Crystal  Space group  Case  Method  Remark  Result  experimental value
hexagonal lithium magnesium boride (Li4Mg3B2)  P-6m2  ISPIN = 1  DFT (r2SCAN)  -  volume 17 A^3/atom  -
tetragonal rubidium ferrite (RbFeO2)  P41212  -  DFT (r2SCAN)  -  maximum local moment m_max 3.48 μ_B; saturation magnetic polarisation J_s 0.00 T; FM stabilisation energy against the most favourable competing order -481 meV per magnetic atom  RbFeO2 (Pbca): ordered moment = 3.925 μB (for Fe, neutron powder diffraction)
half-Heusler TiIrSb  F-43m  -  DFT (r2SCAN)  -  volume 19 A^3/atom  -
ScMnCoNi  F-43m  -  DFT (r2SCAN)  -  calculated bandgap energy 0.0 eV  -
Cs2MoF6  I4/mmm  -  r²SCAN+U  -  volume 21 A^3/atom  -
cubic Fe-Al compound Fe5Al8  I-43m  -  DFT (r2SCAN)  the magnetic order is undecided  maximum local moment m_max 2.18 μ_B; Fermi-level spin polarization magnitude 16 %  -
orthorhombic potassium gold sulfide (K3AuS2)  Ibam  -  hybrid DFT (HSE06)  -  calculated bandgap energy 3.2 eV  -
tetragonal Cl4 Cs3 I3 Sn2  I4/mmm  -  hybrid DFT (HSE06)  -  heat of formation -1.4 eV atom⁻¹  -
NdMnNiGe2  P42/mmc  -  DFT (r2SCAN)  -  calculated density 7.55 g/cm3; energy relative to the most stable decomposition products 19 meV/atom; density of states at the Fermi level 0.43 per eV per atom  -
CaMoO3  Pnma  -  r²SCAN+U  -  calculated density 5.09 g/cm3; energy relative to the most stable decomposition products 6 meV/atom  density = 5.171 g/cm³ (perovskite type, X-ray cell volume)
RbMn2AsS  Cmcm  -  r²SCAN+rVV10  -  maximum local moment m_max 3.90 μ_B; saturation magnetic polarisation J_s 0.00 T; FM stabilisation energy against the most favourable competing order -496 meV per magnetic atom  -
tetragonal phosphonium bromide (PH4Br)  P4/nmm  -  hybrid DFT (HSE06)  -  calculated bandgap energy 5.3 eV  -
tetragonal cobaltous fluoride (CoF2)  I-42d  -  r²SCAN+U  -  maximum altermagnetic spin splitting 0.02 eV; energy of the lowest non-altermagnetic order relative to the lowest altermagnetic order 14.2 meV per magnetic atom  -
tetragonal sodium bismuth iron oxide (NaBiFe2O5)  P4/mmm  -  r²SCAN+U  -  volume 13 A^3/atom  -
rhombohedral magnesium hexafluorogermanate (MgGeF6)  R-3  -  r²SCAN+rVV10  -  calculated smallest valence-to-conduction band separation at the same k-point 7.27 eV  -
tetragonal lithium molybdenum chloride (Li2MoCl4)  P4/mcc  -  r²SCAN+U+rVV10  -  calculated density 2.62 g/cm3  -
tetragonal Hg1 In2 Si1 Te4  I-42m  -  hybrid DFT (HSE06)  -  volume 32 A^3/atom  -
tetragonal chromium neptunium oxide (CrNpO6)  P42/m  -  r²SCAN+U  -  volume 17 A^3/atom  -
tetragonal Ti-Co-Ni-Sn compound Ti4CoNi5Sn4  I-42m  -  DFT-PBEsol  -  maximum local moment m_max 1.10 μ_B; saturation magnetic polarisation J_s 0.00 T; Fermi-level spin polarization magnitude 0.0 %; FM stabilisation energy against the most favourable competing order -26 meV per magnetic atom  -
orthorhombic Cl2 Te1 Th1  Pnma  -  hybrid DFT (HSE06)  -  calculated bandgap energy 2.3 eV  -
orthorhombic Br2 Cl1 Cr1 Cs1  Pbcn  -  r²SCAN+rVV10  -  magnetization M 0.0 μB per atom  -
monoclinic Cr3 H2 O6  Cm  -  DFT (r2SCAN)  -  maximum local moment m_max 2.21 μ_B; saturation magnetic polarisation J_s 0.89 T; FM stabilisation energy against the most favourable competing order 6 meV per magnetic atom  -
rhombohedral radium hafnium fluoride (RaHfF6)  R-3m  -  r²SCAN+rVV10  -  volume 16 A^3/atom  -
LiCoSe2  I-42d  -  r²SCAN+rVV10  -  volume 22 A^3/atom  -
K2Zn3(SeO3)4  C2/c  -  r²SCAN+rVV10  -  calculated density 3.95 g/cm3; energy relative to the most stable decomposition products 4 meV/atom; cohesive energy (E_coh) 3.83 eV atom⁻¹  density = 3.89 g/cm³ (calculated from X-ray cell)
cubic Ba1 O6 Po1 Ra2  Fm-3m  -  DFT (r2SCAN)  -  calculated density 7.92 g/cm3; energy relative to the most stable decomposition products 4 meV/atom; cohesive energy (E_coh) 4.61 eV atom⁻¹  -
cubic bismuth iron oxide (BiFeO3)  I213  -  r²SCAN+U  -  volume 15 A^3/atom  BiFeO3 (R3c): volume = 12.47 Å³/atom (295 K, diffraction)
tetragonal Br3 Cs2 I3 Pd1  P4/mmm  -  hybrid DFT (HSE06)  -  calculated bandgap energy 0.5 eV  -
monoclinic F4 O1 Re1 Sr1  C2/c  -  DFT (r2SCAN)  -  magnetization M 0.0 μB per atom  -
tetragonal lithium yttrium selenide (LiYSe2)  I41/amd  -  DFT (r2SCAN)  -  calculated density 4.51 g/cm3; energy relative to the most stable decomposition products 15 meV/atom; cohesive energy (E_coh) 4.63 eV atom⁻¹  -
ScO  Fm-3m  -  DFT-PBE  -  calculated density 4.53 g/cm3; cohesive energy (E_coh) 6.50 eV atom⁻¹; density of states at the Fermi level 0.47 per eV per atom  -
tetragonal rubidium lanthanum beryllium phosphide (RbLaBe4P4)  P4/mmm  ISPIN = 1  DFT (r2SCAN)  -  calculated density 3.61 g/cm3; cohesive energy (E_coh) 4.08 eV atom⁻¹; density of states at the Fermi level 0.136 per eV per atom  -